DFT (r2SCAN) gives InSc2BN4 (space group No. 156) a volume of 12.9 Å3/atom.
PBE+D4 predicts that In4P2AsSb (space group No. 115) has a volume of 28.8 Å3/atom.
r2SCAN+D3(BJ)-ATM predicts that zinc oxide (-0.8% uniaxial deformation along [1-100]) has a volume of 11.7 Å3/atom. In experiments on unstrained ZnO (P63mc), the volume is 11.80 Å³/atom (diffraction).
DFT (PBE) gives CsCrP2Se7 (space group No. 5) a volume of 31.8 Å3/atom.
DFT (PBEsol) gives CuAlTi2O6 (space group No. 146) (-1.2% isotropic strain within the (0001) plane) a volume of 9.6 Å3/atom.
DFT (PBE) gives wurtzite SiGe a volume of 22.1 Å3/atom.
DFT (PBE) gives magnesium tin nitride (space group No. 160) (under an applied pressure of 5 GPa) a volume of 13.9 Å3/atom.
MACE-MPA-0+D3(BJ) (machine-learned potential) predicts that Zn4SSe3 (space group No. 160) has a volume of 22.0 Å3/atom.